DFT results

CsKLuInCl$_{6}$ in R3 (at the lattice parameters of CsKScInCl$_{6}$) was studied in PBE0, where its calculated band gap equals 4.94 eV.
Within DFT (PBEsol), LuInNb$_{2}$O$_{8}$ in Cm is found to have a calculated smallest direct gap of 3.848 eV.
Within DD-PBE0, beta-BaHfP$_{2}$O$_{8}$ is found to have a calculated band gap of 8.06 eV.
Within HSE06+BSE, Rb$_{2}$ScAgCl$_{6}$ in Fm-3m is found to have a binding energy of the lowest direct exciton of 1.140 eV, an energy of the lowest bright exciton of 3.894 eV and a refractive index at 589 nm with excitons of 1.872.
Cr$_{2}$Ru$_{3}$Ir$_{3}$ in Fmmm was studied in DFT-LDA (remark: doubtful: it includes the strain energy of another functional's geometry), where its energy of mixing from CrIr3 and CrRu3 in the Pm-3m structure equals -14.10 meV/atom.
Within r2SCAN meta-GGA, RuRhSn4 in I422 is found to have a highest zone-centre vibration of the computed cell of 230.7 cm⁻¹.
In$_{4}$Ga$_{2}$P$_{3}$As$_{3}$ in P3m1 (at a pressure of 3 GPa) was studied in PBEsol+D3, where its calculated band gap equals 0.15 eV.
Within SCAN+rVV10, CdI2-type PdTe$_{2}$ is found to have a volume of 23.7 Å³ per atom. When it is measured, the volume is 23.90 Å³/atom (113 K, diffraction).